compound; space group; case; theory; result; lab value
tin bismuth telluride (SnBi4Te7); P-3m1; under biaxial strain of +1.5% in the (0001) plane, other dimensions fixed; rev-vdW-DF2; "mean distance to the nearest neighbour 3.146 Å; shortest distance from Bi to its first shell of neighbours 3.105 Å; longest distance from Bi to its first shell of neighbours 3.306 Å"; -
Al2NP; P-6m2; -; PET-MAD-S 1.6+D3(BJ) (machine-learned potential); volume 16.5 Å³ per atom; -
α-LiFeO2-type LiInO2; -; (001) biaxial strain, ε = +2.4%; GGA-PBEsol; calculated band gap 1.95 eV; LiInO2 (I41/amd): optical gap 4.0 eV (from a Tauc plot, at an unstated temperature, by diffuse reflectance, on a powder)
In2O3; Pbcn; +6.75% shear strain between [010] and [100]; GGA-PBE; electron effective mass 0.13 electron masses; unstrained In2O3 (cubic, Ia-3): electron mass 0.3 m_e
Ge3Si2C; P3m1; -; revPBE; density of states within about 0.2 eV of the Fermi level 0.078 states/eV per atom; -
Cd2MgS2Se; P3m1; -; PET-OMAD-S (machine-learned potential); "elastic constant C44 13.76 GPa; Poisson's ratio (Hill average) 0.367; longitudinal speed of sound in a polycrystal 4.203 km/s; transverse speed of sound in a polycrystal 1.927 km/s; elastic Debye temperature 220.8 K"; -
In4GaPAs4; I4mm; -3% uniaxial strain along [100]; PET-OMat-S (machine-learned potential); volume 22.7 Å³ per atom; -
ordered Zr0.5Ti0.5O2; Pmc21; -; RPBE; volume 19.3 Å³ per atom; -